- LaRh (Cmcm): PBE net spin moment 0.0 μB/atom
- BaCu₂Se₂ (I4/mmm, no. 139): HSE06 net spin moment 0.0 μB/atom
- CoMnP (Pnma, no. 62): PBE net spin moment 1.0 μB/atom; vs experiment: saturation moment per atom 1.01 μB (powder, magnetization)
- Li2SrBeF6 (P1): HSE06 net spin moment 0.0 μB/atom
- CaHgZn (P6₃/mmc, no. 194): r2SCAN net spin moment 0.0 μB/atom
- B₂NdSZr (P3m1, no. 156): PBE (remark: 4f moments left out) net spin moment 0.0 μB/atom
- C₃FLa₂NaO₉ (P-6m2, no. 187): r2SCAN+rVV10 net spin moment 0.0 μB/atom
- CaPb2TeO6 (R-3): HSE06 net spin moment 0.0 μB/atom
- HHfNO (Pnma, no. 62): r2SCAN+D4 net spin moment 0.0 μB/atom
- AgCsK₂O₂ (I4/mmm, no. 139): HSE06 net spin moment 0.0 μB/atom
- MoCl3 (Pm-3m): r2SCAN+U+rVV10 net spin moment 0.0 μB/atom
- ScZr3Ni12 (P-6m2): r2SCAN net spin moment 0.0 μB/atom
- SrCaHf2O6 (I-42m): r2SCAN net spin moment 0.0 μB/atom
- CuAlGe2N4 (Pc): r2SCAN net spin moment 0.0 μB/atom
- lutetium(III) selenide (R-3c, no. 167): optB86b-vdW net spin moment 0.0 μB/atom
- Pb2Cl3F (Fmm2): HSE06 net spin moment 0.0 μB/atom
- TiCuAu (Imm2): r2SCAN net spin moment 0.0 μB/atom
- Cu₆Na₄O₅ (P-62c, no. 190): r2SCAN net spin moment 0.0 μB/atom
- AgNaS (Cmcm, no. 63): r2SCAN+rVV10 net spin moment 0.0 μB/atom
- Cl₆TcV (P1, no. 1): r2SCAN+rVV10 net spin moment 0.0 μB/atom
- As₂CdLi₂Mg (P-4m2, no. 115): r2SCANh net spin moment 0.0 μB/atom
- B₂IrMo₂ (Pnnm, no. 58): r2SCAN net spin moment 0.0 μB/atom
- AlC₂LiN₄ (Pmma, no. 51): r2SCAN net spin moment 0.0 μB/atom
- Au₇NaRb₂ (P3m1, no. 156): r2SCAN net spin moment 0.0 μB/atom
- Be₃NbNi₂ (Pmn2₁, no. 31): r2SCAN net spin moment 0.1 μB/atom
- Pd3Tl2BiS (R3m): r2SCAN net spin moment 0.0 μB/atom
- CoN₃Th₂ (Immm, no. 71): r2SCAN net spin moment 0.0 μB/atom
- FeLa₂O₅Sr (I4/mcm, no. 140): PBE net spin moment 0.4 μB/atom
- ScTc₂U (R-3m, no. 166): r2SCAN net spin moment 0.0 μB/atom
- Zr6N7 (R3): r2SCAN net spin moment 0.0 μB/atom
- half-Heusler PtScSn: r2SCAN net spin moment 0.0 μB/atom
- BaF₄Sr (R-3m, no. 166): vdW-DF3-opt2 net spin moment 0.0 μB/atom